crystal, symmetry, case, functional, result, observed
orthorhombic dirubidium oxide, "Pnma, No. 62", -, DD-r2SCANH, calculated minimum vertical band gap 4.478 eV, -
monoclinic Pb2Zn2Se3Te, "C2, No. 5", -, MN15-L, calculated minimum vertical band gap 1.294 eV, -
tetragonal Ag2InGaS4, "I-42m, No. 121", -, DFT (LDA), calculated minimum vertical band gap 0.246 eV, -
orthorhombic In6AlPSb6, "Imm2, No. 44", in the Ga6AlPSb6 lattice, HISS, calculated minimum vertical band gap 0.725 eV, -
tetragonal hafnium dioxide, -, "ε_[110] = -1.6%, uniaxial", GLLB-SC, calculated minimum vertical band gap 7.822 eV, unstrained HfO2 (phase not stated): smallest direct gap 5.9 eV
Rb3KZn2Pb2, Pm, on the lattice of Rb3KCd2Pb2, HSEsol, calculated minimum vertical band gap 0.652 eV, -
cubic Mg6TiO8, "Fm-3m, No. 225", "ε_[001] = -1%, uniaxial", CAM-B3LYP, calculated minimum vertical band gap 8.822 eV; elastic strain energy 0.663 meV atom⁻¹; longitudinal stress in uniaxial tension (+) or compression (−) -2.173 GPa, -
monoclinic PSe2, "C2, No. 5", -, HSE06+D3, calculated minimum vertical band gap 2.388 eV, -
triclinic C18H16N2O4, "P-1, No. 2", -, DD-RSH-CAM, calculated minimum vertical band gap 4.993 eV, -
C5FeO5, C2/c, -, mBEEF, calculated minimum vertical band gap 3.845 eV, -
Cu2In2Te3S, C2, +1.6% uniaxial strain along [001], GW (G0W0@HSE06), calculated minimum vertical band gap 0.955 eV, -
triclinic ScSeTe, "P-1, No. 2", -, GW (G0W0@HSE06), calculated minimum vertical band gap 1.720 eV, -
tetragonal Pb4Ga4GeS12, "P-421c, No. 114", +1.2% (001) biaxial strain, GW (G0W0@PBE), calculated minimum vertical band gap 3.121 eV, unstrained Pb4Ga4GeS12 (P-421c): band gap 2.28 eV (optical absorption edge)
trigonal Be4Zn2Se5Te, "P3m1, No. 156", +0.5% (0001) biaxial strain, PBEsol0, calculated minimum vertical band gap 3.476 eV, -
orthorhombic cyclooctasulfur monoxide, "Pca21, No. 29", at 2 gigapascals, HSE06+D3(BJ), calculated minimum vertical band gap 3.204 eV, -
orthorhombic indium antimonate, "Cmmm, No. 65", -, SG4, calculated minimum vertical band gap 0.597 eV, -